First-principles data

r²SCAN gives a two-dimensional (2D) nanosheet of ZrS2 (remark: without LO-TO splitting) a top zone-centre optical mode of 347 cm⁻¹.
HSE06 predicts that Ti2LaNaO6 (No. 121) (+2.4% biaxial strain in the (001) plane, other dimensions held) has a computed direct band gap of 3.398 eV.
WC predicts that antiperovskite SnCo3C (No. 221) has a magnetic moment per atom of 0.3 Bohr magnetons per atom.
PBEsol predicts that a two-dimensional (2D) nanosheet of Ga2FeS4 (+1.5% biaxial strain in its plane) has a magnetic moment per atom of 0.6 Bohr magnetons per atom.
rev-vdW-DF2 predicts that FeCl2 (R-3m) has a magnetic moment per atom of 1.3 Bohr magnetons per atom. When it is measured, the saturation moment per atom is 1.467 μB (single crystal, in a saturating field, 4.2 K, saturation magnetisation above the metamagnetic transition).
WC predicts that TaNbLi2O6 (No. 148) (remark: doubtful: it includes the strain energy of another functional's geometry) has an E_form of -2.7 eV per atom.
LDA (VWN) gives Sn2Cu5Ag (No. 6) a near-Fermi-level density of states (DOS, window half-width ≈ 0.2 eV) of 0.264 states/eV per atom.
GFN1-xTB (tight binding) predicts that Mo2W2S3Se5 (No. 156) (+1.6% biaxial strain in the (0001) plane) has a mean atomic volume of 19 Å^3/atom.